Calculated properties

## CuRh2O4 (Fd-3m)
MACE-MPA-0 (machine-learned potential) results
V/N: 11.4 Å³ per atom
experimental value: CuRh2O4 (I41/amd): volume = 10.76 Å³/atom (295 K, diffraction)

## InAu7O4 (C2/m)
DFT-PBE results
V/N: 19.3 Å³ per atom

## LiCu2P2 (I4/mmm), +2.4% uniaxial strain along [001]
DFT-PBE results
V/N: 14.6 Å³ per atom
experimental value: unstrained LiCu2P2 (I4/mmm): volume = 14.43 Å³/atom (diffraction)

## Co$_4$CuNi$_3$ (Pmmm, #47), under an applied pressure of 6 GPa
DFT (LDA) results
V/N: 9.9 Å³ per atom